Calculated properties

Compound & Space group & Case & Theory & Remark & Result & observed \\
\hline
rhombohedral Co$_{3}$Y & R$\bar{3}$m, No. 166 & -0.8% isotropic strain within the (0001) plane & GGA-PBEsol & - & atomic volume 14 Å^3/atom & unstrained Co3Y (R-3m): volume 14.79 Å³/atom (diffraction) \\
cubic CNb & F$\bar{4}$3m, No. 216 & - & revPBE & - & near-Fermi-level density of states (DOS, window half-width ≈ 0.2 eV) 0.487 states/eV per atom; average electron speed at the Fermi level 5.419 10⁵ m/s & - \\
hexagonal HfS$_{8}$Ti$_{2}$W & P$\bar{6}$m2, No. 187 & - & PBE+D3(BJ) & - & computed E$_{gap}$ 0.0 eV & - \\
ZrGeSiO6 & P2 & - & rigid-ion Morse (force field) & - & atomic volume 19 Å^3/atom & - \\
Re1 S4 V1 & P$\bar{3}$m1, trigonal & - & LDA & - & near-Fermi-level density of states (DOS, window half-width ≈ 0.4 eV) 0.774 states/eV per atom; maximum local spin moment 0.000 μ_B & - \\
tetragonal LaNaO$_{6}$Ti$_{2}$ & P4/mmm, No. 123 & - & GGA-PBEsol & without LO-TO splitting & highest optical phonon frequency at Γ 774 cm^-1 & - \\
CrAlB3 & Cm & - & SCAN & - & computed E$_{gap}$ 0.0 eV & - \\
tetragonal Ba$_{2}$GeO$_{6}$Zr & I4/mmm, No. 139 & cell parameters taken from Ba$_{2}$ZrPbO$_{6}$ & HSE06@PBE & - & computed E$_{g}$^dir 4.161 eV & - \\